r2SCAN predicts that ordered Cd0.6Hg0.2Mg0.2Se in Cm, no. 8 has a Mg–neighbour distance averaged over the 4 closest atoms of 2.583 angstrom.
LDA gives the chalcopyrite magnesium silicon diphosphide(110) surface (8.1 Å film) a calculated E_g (direct) of 1.082 eV. Experiment gives bulk MgSiP2 (chalcopyrite, I-42d) a band gap of 2.34 eV (UV-vis-NIR transmittance).
HSE06@PBE gives a freestanding sheet of gallium monosulfide in P-6m2, no. 187 (1 layer) an IP of 6.81 eV. When GaS (P63/mmc) is measured, the ionisation energy is 6.5 eV (ultraviolet photoemission in ultrahigh vacuum).
PBEsol predicts that a germanium-on-arsenic substitution in In2NAs in P-4m2, no. 115 (1 in 8) has a cell parameter a of 3.853 angstrom, a unit-cell edge length c of 5.683 angstrom, an average distance from the dopant site to its 4 nearest neighbors of 2.594 angstrom and a ΔV_atom/V_atom of 0.089 %.
PBEsol predicts that the trilithium antimonide(110) surface in Fm-3m, no. 225 (4.6 Å film) has an average nearest-neighbor distance of 2.641 angstrom, a film thickness measured between the outermost atomic centers of 2.585 angstrom and a separation of the closest pair of atoms of 2.606 angstrom.
PBEsol predicts that the vacancy-ordered double perovskite WRb2Cl6(111) surface (17.0 Å film) has a D(E) averaged from about 0.2 eV below to about 0.2 eV above E_F of 1.204 states/eV per atom.
revPBE predicts that Cd substituting for Sc (site 1 of 3) in YSc2N3 in C2/m (1 in 8) (remark: doubtful: it includes the strain energy of another functional's geometry) has a substitutional energy of 5.78 eV.
RPBE gives the MoTiSi4(110) surface in F222, no. 22 (8.2 Å film) (remark: doubtful: it includes the strain energy of another functional's geometry) an E_surf of 2.12 J m-2.
r2SCAN+D3(BJ) predicts that ReMo2WSe8 in Imm2, no. 44 has a cell parameter a of 3.282 angstrom, a b-axis lattice constant of 26.07 angstrom and a unit-cell edge length c of 5.725 angstrom.
rSCAN predicts that the BC8 elemental silicon(110) surface (4.7 Å film, hydrogen-capped) has an E_vac − E_CBM of 2.91 eV.
LDA predicts that the MnFe(110) surface in Pm-3m, no. 221 (5.9 Å film) has an E_surf of 3.30 J m-2.
PET-OMAD-S (machine-learned potential) gives a neutral nitrogen vacancy (next to 6 Mo) in ordered W0.25Mo0.75N in P-3m1, no. 164 (32-atom cell, from the pure elements) a formation enthalpy of 1.60 eV.
PBEsol gives the iron palladium(10-10) surface in R-3m, no. 166 (3.9 Å film) an average nearest-neighbor distance of 2.464 angstrom, a film thickness measured between the outermost atomic centers of 2.865 angstrom and a separation of the closest pair of atoms of 2.310 angstrom.
LDA predicts that neutral interstitial nitrogen in In2ScY3N6 in Pmmm, no. 47 (24-atom cell) has a calculated widest band gap in the vicinity of the Fermi level of 0.213 eV and a calculated electronic gap between occupied and empty levels of 0.000 eV.
WC gives the (11-20) surface of CuInSSe in P3m1 (4.0 Å film) (remark: doubtful: it includes the strain energy of another functional's geometry) an E_surf of 0.32 J m-2.
PBE predicts that elemental rhodium in Fm-3m, no. 225 has a D(E) averaged from about 0.4 eV below to about 0.4 eV above E_F of 1.481 states/eV per atom, a Drude plasma energy ħω_p averaged over directions of 10.24 eV and a ρ_0λ averaged over transport directions of 3.193 10⁻¹⁶ Ω m². In experiments on it, the plasma energy is 5.19 eV (from infrared Drude fit, optical). In experiments on Rh (Fm-3m), the product of resistivity and mean free path is 4.5 10⁻¹⁶ Ω m² (film, by Fuchs' model, Fuchs-Sondheimer fit of resistivity against thickness).
optB88-vdW predicts that InSe in R3m has a calculated energy gap of 0.21 eV. Measurements on it find a band gap of 1.26 eV (300 K, Photoluminescence).
EAM (force field) predicts that MoFe3 in Fm-3m, no. 225 has a bulk modulus of 208 GPa.
HSE06@PBE gives a freestanding sheet of 1T-germanium(II) iodide (1 layer) an E_vac − E_CBM of 3.37 eV.
MACE-MPA-0 (machine-learned potential) predicts that the Be3MgO4(010) surface in Cm, no. 8 (5.7 Å film) has an E_surf of 0.90 J m-2.
r2SCAN gives a neutral hafnium vacancy (next to 5 S and 1 Se) in a sheet of ordered HfS1.5Se0.5 (36-atom cell) (remark: doubtful) an IP of 6.67 eV.
PBE predicts that the (110) surface of InSn in P4/mmm (4.7 Å film) has an electron work function of 4.27 eV.
PBEsol predicts that the (110) surface of Ni3Al4 in C2/m (3.6 Å film) has an electron work function of 4.36 eV.
EAM (force field) predicts that Al5Ni4Co in P4/m, no. 83 has an arithmetic mean of the Voigt and Reuss shear moduli of 78.73 GPa, an isotropic Young's modulus in the Voigt–Reuss–Hill (VRH) scheme of 203.9 GPa, an elastic stiffness constant C11 of 279.0 GPa, an elastic stiffness constant C12 of 89.94 GPa, an elastic stiffness constant C13 of 137.8 GPa and an elastic stiffness constant C33 of 207.6 GPa.
r2SCAN gives ordered Hf0.25Zr0.25Ti0.5O2 in I-4, no. 82 a volume of 10.7 Å³ per atom.
LDA gives a sheet of SnBiSbTe4 in R3m (2 layers) (remark: doubtful) an E_vac − E_CBM of 4.63 eV.
SevenNet-0 (machine-learned potential) gives Sn6Ge8Si3C3 in Pm, no. 6 a volume of 22.1 Å³ per atom.
PBE predicts that the (100) surface of AgLiS in Cmcm (9.0 Å film) has a calculated energy gap of 1.88 eV.
PBE0@PBE predicts that a freestanding sheet of diantimony tritelluride in Pnma, no. 62 (1 layer) has an E_vac − E_CBM of 3.54 eV.
PBE predicts that neutral antisite cesium on the barium sublattice in BaCsSb4 in Pm, no. 6 (36-atom cell, from the pure elements) has a formation enthalpy of 1.90 eV.
r2SCAN predicts that Ca3S2Se in P-6m2, no. 187 has a harmonic average of the effective mass of holes over crystal directions of 0.740 m_e.
PET-OMAD-S (machine-learned potential) gives the MgGaAlO4(11-20) surface in R3m, no. 160 (6.3 Å film) an E_surf of 0.93 J m-2.